Calculated properties

We ran DFT-HSE06 on w-BN and found that its computed direct gap E_g^dir is 9.95 eV. Experimentally, BN (hexagonal (h-BN), P63/mmc) has a smallest direct gap of 6.4 eV (film, 300 K, photocurrent spectroscopy).

We ran DFT-HSE06 on GaCsS₃ (Cc) and found that its computed direct gap E_g^dir is 3.69 eV. Experiment gives GaCsS3 (P21/c) an optical gap of 2.78 eV (at an unstated temperature, by diffuse reflectance spectroscopy, on a powder).

When CaBeF4 (I41/amd) is calculated with r²SCAN+rVV10, the computed direct gap E_g^dir is 8.91 eV.

When MgNa₂F₄ (Pbam) is calculated with DFT-HSE06, the computed direct gap E_g^dir is 8.92 eV.

We ran DFT-HSE06 on La2NBr3 (C2/c) and found that its computed direct gap E_g^dir is 4.33 eV.

When AuAgBr₄ (I4/mcm) is calculated with DFT-HSE06, the computed direct gap E_g^dir is 1.49 eV.

When CaGeP2Se6 (P21) is calculated with DFT-r2SCAN, the computed direct gap E_g^dir is 2.20 eV.

We ran DFT-HSE06 on 6R-PbI₂ (R3̄m) and found that its computed direct gap E_g^dir is 3.16 eV. Experiment gives PbI2 (P-3m1) a band gap of 2.5 eV.

When MgTl₂O₂ (R3̄m) is calculated with rev-vdW-DF2, the computed direct gap E_g^dir is 1.23 eV.

When BaAl2TeI6 (P1) is calculated with DFT-r2SCAN, the computed direct gap E_g^dir is 3.75 eV.

When TiO(SeO4) (P212121) is calculated with DFT-HSE06, the computed direct gap E_g^dir is 4.52 eV.

We ran DFT-HSE06 on In₃Mg₂Sb₄Cl (I4̄m2) and found that its computed direct gap E_g^dir is 0.61 eV, its computed E_g^SOC is 0.38 eV, its ρ is 4.66 g/cm3 and its formation energy with respect to competing phases is 82 meV atom⁻¹.

We ran DFT-HSE06 on gamma′-V₂O₅ and found that its computed direct gap E_g^dir is 3.31 eV. Experimentally, V2O5 (Pmmn) has a smallest direct gap of 2.3 eV (powder, diffuse reflectance).

When α-CsCl (Pm3̄m) is calculated with DFT-HSE06, the computed direct gap E_g^dir is 6.66 eV. When it is measured, the band gap is 8.3 eV.

We ran DFT-HSE06 on Li2WO4 (R-3) and found that its computed direct gap E_g^dir is 6.82 eV and its computed E_g^SOC is 6.74 eV. In experiments on it, the optical gap is 3.5 eV (indirect-transition Tauc fit, Kubelka-Munk Tauc plot).

We ran DFT-HSE06 on TiGe₂OF₆ (C2) and found that its computed direct gap E_g^dir is 4.86 eV.